| Formula | Symmetry | Case | Functional | Result | experiment |
|---|---|---|---|---|---|
| Ca4Ta6O19 | I23 | - | HSE06 | theoretical min. direct gap 4.35 eV; theoretical band gap with SOC 4.36 eV; ρ 6.46 g cm⁻³; decomposition energy ΔE_d (compound minus competing phases) 103 meV atom⁻¹ | - |
| pyrite-type zinc disulfide | - | - | HSE06 | theoretical electronic band gap 2.51 eV | band gap 2.7 eV |
| Ca2LaAgCu2O6 | P4/mmm | - | r2SCAN | width of the transparency window above the lowest plasmon 0.26 eV; width of the photon-energy interval showing hyperbolic behaviour 1.63 eV; chroma C* 20; L* value 42; color coordinate a* 18; b* -9 | - |
| AlSn3Sr2 | No. 160 | - | r2SCAN | rigidity modulus 28 GPa; Young modulus 68 GPa | - |
| silica | No. 71 | (015) surface | r2SCAN | workfunction 6.15 eV | SiO2 (phase not stated): work function 5 eV |
| TiMo2C2 | P-3m1 | - | r2SCAN | magnetic moment 0.00 μ_B/atom | - |
| Be2SSe | No. 122 | - | HSE06 | theoretical min. direct gap 3.67 eV; ρ 3.43 g cm⁻³; decomposition energy ΔE_d (compound minus competing phases) 10 meV atom⁻¹ | - |
| spinel LiO4Ti2 | No. 227 | - | r2SCAN | reflectance contrast between polarisations at 633 nm 0 points; mean interband contribution to Im ε between 800 and 2500 nm 5.8; mean absorption cross section per unit volume of a small sphere in water at wavelengths from 700 to 1350 nm 21.5 μm² per μm³; mean absorption cross section per unit volume of a small sphere in water at wavelengths from 400 to 700 nm 0.8 μm² per μm³ | - |
| TiW2O | P4/nmm | - | r²SCAN+rVV10 | ρ 13.94 g cm⁻³; cohesive energy 7.42 eV atom⁻¹; D(E_F) 0.243 per eV per atom | - |
| AlCu4Si | No. 12 | - | phonons alone in r²SCAN, at 300 K | electron MFP at 300 K (r²SCAN, incl. SOC correction if any) 13.2 nm; phonon-limited electrical resistivity at 300 K (r2SCAN, including any spin-orbit correction) 7.81 μΩ·cm | - |
| hafnium silicate | No. 141 | temperature: 300 | Boltzmann equation in r²SCAN | average lattice thermal conductivity at 300 K (r2SCAN) 20.3 W/m-K; r2SCAN BTE phonon thermal conductivity κ_ph in the direction of poorest heat conduction at 300 K 19.31 W/m-K; ratio of maximum to minimum directional lattice thermal conductivity at 300 K from the Boltzmann transport equation with the r2SCAN functional 1.15; r2SCAN BTE mode-averaged phonon linewidth normalized by frequency at 300 K 1.00 %; fractional contribution of intermode tunnelling to κ_ph at T = 300 K from the phonon Boltzmann equation in r2SCAN 1.60 % | thermal conductivity 13.3 W/(m K) (polycrystal, 97.6% dense, 303 K, laser flash and hot disk) |
| Ge3La5N | No. 193 | - | r2SCAN | atomic volume 26.6 A^3/atom | - |